First-principles data

As measured, unstrained LiH (Fm-3m) has a refractive index of 1.9847 (at 589.2 nm, 298 K, prism refraction). As measured, unstrained LiH (NaCl type, Fm-3m) has an electronic permittivity of 3.6 (infrared reflectivity oscillator fit). At the DFT (PBEsol) level, LiH [Fm-3m] (uniaxial strain ∥ [111]: +1.6%, transverse dimensions constant) shows a softest optical mode frequency at q = 0 (negative if unstable) of 611.6 cm^-1, a mean electronic dielectric constant ε∞ of 4.683, a direction-averaged n(0) of 2.164 and a linear birefringence (e-ray index minus o-ray index) of 0.000.
According to DFT (PBEsol), HfSi3C4 [P3m1] (at 1.5 GPa) has a volume per atom of 11.5 Å³ per atom.
At the DFT-LDA level, NbMo3C2N2 [Pm] shows a near-Fermi-level density of states (DOS, window half-width ≈ 0.2 eV) of 0.242 states/eV per atom.
At the DFT (r2SCAN) level, Mg4ZnO5 [R-3m] shows a calculated bandgap of 3.96 eV.
At the DFT-LDA level, ordered Hg0.5Zn0.5S0.5Se0.5 [R3m] (biaxial ε∥ = +3%, (0001) plane) shows a softest optical mode frequency at q = 0 (negative if unstable) of 34.14 cm^-1.
According to DFT (r2SCAN), L12 Ni3Si has a softest optical mode frequency at q = 0 (negative if unstable) of 211.2 cm^-1.
According to SevenNet-l3i5 (machine-learned potential), Al2Cd4CuIr [R3m] has a softest optical mode frequency at q = 0 (negative if unstable) of -26.68 cm^-1.
According to DFT (PBEsol), AlNiCu2 [F-43m] (fixed Cu2NiSn cell) has a near-Fermi-level density of states (DOS, window half-width ≈ 0.2 eV) of 0.472 states/eV per atom, a mean carrier speed at the Fermi energy of 7.361 10⁵ m/s and a maximum spin magnetic moment on a single atom of 0.000 Bohr magnetons.
At the PET-OMat-S (machine-learned potential) level, CdIn2S4 [Ama2] shows a formation energy from the elements of -0.58 eV/atom.
According to DFT-LDA, lacunar spinel GaMo4Se8 ((001) in-plane biaxial strain of +1.6%, no out-of-plane cell relaxation) has a calculated bandgap of 0.00 eV.
At the SevenNet-l3i5 (machine-learned potential) level, Mg4MnS5 [P3m1] shows an elastic stiffness c44 of 16.38 GPa, a Voigt-Reuss-Hill Poisson ratio ν_VRH of 0.356, a polycrystalline P-wave velocity of 5.974 km/s, a polycrystalline shear wave velocity of 2.826 km/s and a Debye characteristic temperature from elastic data of 333.8 K.
According to PET-OMat-S (machine-learned potential), ZrTiN2 [P4/mmm] (+1% uniaxial strain along [001], other dimensions held) has an E(ε) − E(0) of 1.682 meV/atom and a uniaxial stress (+ tensile, − compressive) of 4.733 GPa.
According to AM05, Cs2Zn3N2Te [P6/mmm] has an electron effective mass m* of 0.21 mₑ.
According to optB88-vdW, TaVH [Cm] (-1% biaxial strain in the (001) plane) has a volume per atom of 11.3 Å³ per atom.
According to DFT (PBE), BaGeMoO6 [P312] has a softest optical mode frequency at q = 0 (negative if unstable) of -54.85 cm^-1.
According to DFT (PBEsol), ReNaO4 [I4_1/a] ((001) in-plane biaxial strain of +3.6%, no out-of-plane cell relaxation) (remark: doubtful) has an electron effective mass m* of 3.68 mₑ.
At the PET-MAD-S 1.6+D3(BJ) (machine-learned potential) level, ordered Hf0.5Zr0.5SSe [P3m1] shows a volume per atom of 23.8 Å³ per atom.
When unstrained Fe (Im-3m) is measured, the volume is 11.70 Å³/atom (8 K, diffraction). At the MEAM (force field) level, bcc Fe [Im-3m] (+1.5% biaxial strain in the (111) plane) shows a volume per atom of 12.0 Å³ per atom.
According to HSE06@PBE, AlGaBN3 [C222_1] has a calculated bandgap of 4.24 eV.
At the DFT (PBEsol) level, Zn2Hg3CdTe6 [P3m1] shows a formation energy from the elements of -0.24 eV/atom.
At the MACE-MPA-0 (machine-learned potential) level, GeTiO4 [P-3m1] (under uniaxial strain of +1.5% in the [11-20] direction) shows an E(ε) − E(0) of 0.835 meV/atom and a uniaxial stress (+ tensile, − compressive) of 0.769 GPa.
At the hybrid DFT (HSE06) level, GaB2N2P [P3m1] (fixed AlB2N2P cell) shows a calculated bandgap of 1.42 eV.
At the DFT-LDA level, CaTlBr3 [Pm-3m] shows a hole eff. mass (directional harmonic avg.) of 1.444 mₑ.
At the DFT (PBEsol) level, ordered Sn0.25Si0.25Ge0.5 [P-4m2] shows a softest optical mode frequency at q = 0 (negative if unstable) of 42.61 cm^-1.